compound; symmetry; system; theory; remark; result; expt.
MgCN₂ (01-12) (R-3m)/AgLaOS (102) (P4/nmm); -; -; r2SCAN+rVV10 with HSE06 band edges; -; "valence-band edge of MgCN₂ above that of AgLaOS -1.26 eV; conduction-band edge of MgCN₂ above that of AgLaOS 1.37 eV"; -
Cu₂GeTe₃ (010) (Imm2) grown on InGaZnO₄ (11-20) (R3m); -; -; r2SCAN+rVV10; -; "shortest interfacial contact distance 1.95 Å; interface dipole barrier 0.0613 eV"; -
hexagonal Lu₃Rh₂In₃; P-62m; -; DFT (r2SCAN); the crystal is unstable; energy released on reaction with solid magnesium 0.10 eV per Mg atom; -
Cu (001) coating on B-type pentoxide-type Ta₂O₅ (110); -; -; r2SCAN+rVV10 with HSE06 band edges; -; Schottky barrier Φ_n 1.74 eV; -
Ir (111) (Fm-3m) grown on BaTe (100) (Fm-3m); -; -; r2SCAN+rVV10; -; "shortest interfacial contact distance 2.73 Å; interface dipole barrier 2.53 eV"; -
P6/mmm YSi2(10-11) on P-3m1 CaMg2As2(0001); -; -; r2SCAN+rVV10; -; "shortest interfacial contact distance 2.44 Å; interface dipole barrier 0.734 eV"; -
Sc11Ir4; Fm-3m; -; DFT (r2SCAN); -; magnetic moment 0.00 Bohr magnetons per atom; -
Al (100) (Fm-3m) grown on SiSe₂ (010) (Ibam); -; -; r2SCAN+rVV10; this method failed a lab check: work of separation; W_sep 0.251 J/m²; -
bilayer with HfNBr on top of In2Se3-tet; -; -; r2SCAN+rVV10; -; "binding energy E_b 12.5 meV/Å^2; d_interlayer 3.54 Å; interfacial dipole step ΔV -0.0599 eV"; -
orthorhombic DyCu₂Al₅; Immm; -; DFT (r2SCAN); -; volume per atom 16.6 Å3/atom; -
IrO₂ (100) (P4₂/mnm) grown on TiSi₂ (010) (Fddd); -; -; r2SCAN+rVV10; -; "W_sep 4.15 J/m²; shortest interfacial contact distance 1.68 Å; CPD 1.86 eV"; -
WSe₂ (0001) (P6₃/mmc)/SrY₂O₄ (100) (Pnma); -; -; r2SCAN+rVV10 with HSE06 band edges; -; "valence-band edge of WSe₂ above that of SrY₂O₄ 0.0853 eV; conduction-band edge of WSe₂ above that of SrY₂O₄ -3.80 eV"; -
Ti₃AlC (110) (Pm-3m) grown on Al₂O₃ (0001) (R-3c); -; -; r2SCAN+rVV10; this method failed a lab check: work of separation; W_sep 3.27 J/m²; -
bilayer with SrFI on top of SnSe₂; -; -; HSE06 with r2SCAN's spin-orbit shift; -; "calculated band gap E_g of SnSe₂ 1.45 eV; calculated band gap E_g of SrFI 5.42 eV"; -
orthorhombic YCoSi₂; Cmcm; (101) surface plane, spin-unpolarized; DFT (r2SCAN); -; E_surf 1.65 J/m²; -
tetragonal ordered Hf₀.₅Ti₀.₅N; P4/mmm; -; DFT (r2SCAN); -; bulk modulus B 283 GPa; -
Pnma BaI2(100) on Fm-3m NaF(100); -; -; r2SCAN+rVV10 with HSE06 band edges; -; "valence-band edge of BaI₂ above that of NaF 1.77 eV; conduction-band edge of BaI₂ above that of NaF -3.17 eV"; -
cubic perovskite strontium manganese trioxide; -; -; DFT (r2SCAN); -; volume per atom 10.9 Å3/atom; SrMnO3 (P63/mmc): volume = 11.64 Å³/atom (diffraction)
W₃Tc electrode on amorphous HfO₂; -; -; DFT (r2SCAN); a learned potential made the glass; "vacuum work function of the electrode cleaved from the insulator 4.26 eV; work of separation W_sep without relaxation 2.90 J/m²"; -
TiC (100) (Fm-3m) grown on GeS (100) (Pnma); -; -; r2SCAN+rVV10; this method failed a lab check: work of separation; W_sep 0.677 J/m²; -
Pm-3m Pd3Sn(100) on P-42m AgIn5Se8(001); -; -; r2SCAN+rVV10; this method failed a lab check: work of separation; W_sep 1.47 J/m²; -
YP (100) (Fm-3m) grown on BAs (110) (F-43m); -; -; r2SCAN+rVV10; -; "shortest interfacial contact distance 2.08 Å; interface dipole barrier -0.888 eV"; -
F-43m GaP(110) on I4/mmm Bi2O2Te(101); -; -; r2SCAN+rVV10 with HSE06 band edges; -; "valence-band edge of GaP above that of Bi₂O₂Te -0.458 eV; conduction-band edge of GaP above that of Bi₂O₂Te 1.55 eV"; -
HfSiO₄ (101) (I4₁/amd)/HgCdTe₂ (100) (P-4m2) [zincblende (110)]; -; -; r2SCAN+rVV10 with HSE06 band edges; -; "valence-band edge of HfSiO₄ above that of HgCdTe₂ -3.08 eV; conduction-band edge of HfSiO₄ above that of HgCdTe₂ 3.77 eV"; -